Calculated properties

Q: What does MS0 give for Cu₃KSSe (space group P3m1)?
A: The V/N is 24.5 Å3/atom.

Task: estimate the r2SCAN result for CuPt₆Mg (space group Fm-3m).
Answer: density ρ 17.64 g/cm3, mean distance to the closest neighbouring atom 2.756 Å, cell length a 7.796 Å and average Cu-site bond length (12 nearest neighbors) 2.756 Å

Q: What does HSE06 give for Ga₃AgBa (space group I4mm) (+2.4% biaxial strain parallel to (001))?
A: The V/N is 23.9 Å3/atom.

Q: What does RPA@PBEsol give for FeRh₂Hf (space group P4/mmm) (remark: not the ground state; doubtful: it includes the strain energy of another functional's geometry)?
A: The E_form is -0.65 eV atom⁻¹.

Q: What does LAK give for Ag (space group Fm-3m) (-1.5% biaxial strain parallel to (111))?
A: The V/N is 19.0 Å3/atom.
When unstrained Ag (Fm-3m) is measured, the volume is 17.06 Å³/atom (diffraction).

Q: What does PBEsol give for AgMgBr₃ (space group R-3)?
A: The E_form is -1.13 eV atom⁻¹.

Task: estimate the BEEF-vdW result for Pt₅PdNb₂ (space group C222).
Answer: E_form -0.60 eV atom⁻¹

Task: estimate the HSE06 result for Ca2H2O2ClBr (space group P3m1).
Answer: density ρ 2.823 g/cm3, mean distance to the closest neighbouring atom 1.762 Å, cell length a 3.900 Å, cell length c 10.25 Å and average Ca-site bond length (3 nearest neighbors) 2.345 Å

Task: estimate the LDA result for Mn₆Se₄TeS (space group Cm).
Answer: magnetic moment per atom 2.49 μB per atom

Q: What does HSE06 give for MoGeO₂ (space group C2/m)?
A: The V/N is 11.6 Å3/atom.

Q: What does HSE06 give for chalcopyrite InCuS₂?
A: The highest Γ-point phonon frequency of the simulation cell is 327.4 cm^-1.

Task: estimate the PBEsol result for SnGeSi2O8 (space group P2/m).
Answer: static dielectric constant κ 12.4